When ZnCd2SeTe2 [P3m1] (-0.75% biaxial strain in the (0001) plane) is calculated with GGA-PBE, the calculated direct band gap is 0.364 eV.
We ran HSE06 on GaAlAsSb [P3m1] and found that its calculated direct band gap is 1.099 eV.
When ordered Cd0.75Zn0.25S0.5Se0.5 [Pm] (-2.4% biaxial strain in the (001) plane) is calculated with GGA-PBEsol, the calculated direct band gap is 0.725 eV.
When ordered In0.5Al0.5As0.5P0.5 [R3m] is calculated with PBE0, the calculated direct band gap is 2.204 eV.
When ordered WS0.5Se0.5Te [P3m1] (-3% biaxial strain in the (0001) plane) is calculated with HSE06@PBE, the calculated direct band gap is 1.816 eV.
We ran r²SCAN on an ultrathin sheet of Ga5InTe5Se (+1.5% biaxial strain in its plane) and found that its calculated direct band gap is 1.573 eV.
We ran GW (G0W0@PBE) on BaCaTi2O6 [Amm2] and found that its calculated direct band gap is 4.524 eV.
When ZnCd2S2Se [P3m1] is calculated with GGA-PBE, the calculated direct band gap is 1.020 eV.
When Cs6OCl4 [R-3c] is calculated with GGA-PBEsol, the calculated direct band gap is 2.262 eV.
We ran LAK on a sheet of WMoSe4 (+2.4% biaxial strain in its plane) and found that its calculated direct band gap is 1.515 eV.
When Cs2Pb2Cl3Br3 [P4mm] (at 2 GPa) is calculated with HSE06@PBE, the calculated direct band gap is 2.615 eV. In experiments on CsPbBr1.5Cl1.5 (alloy, Pnma) at ambient pressure, the band gap is 2.72 eV.
We ran r²SCAN on AlIn6P2As5 [Cm] and found that its calculated direct band gap is 0.624 eV.
We ran PBE0 on H4InNF4 [I4/mcm] (on the lattice of H4GaNF4) and found that its calculated direct band gap is 6.984 eV.
When SnPN3 [Amm2] is calculated with PBE0@PBE, the calculated direct band gap is 3.453 eV.
We ran AM05 on Hf3ZrO8 [P-4m2] (+2% biaxial strain in the (100) plane) and found that its calculated direct band gap is 4.253 eV.
When Ta2O5 [Cmmm] (-1.6% uniaxial strain along [001]) is calculated with GGA-PBEsol, the calculated direct band gap is 2.802 eV. Experimentally, unstrained Ta2O5 (Amm2) has a band gap of 4.0 eV (powder, diffuse reflectance).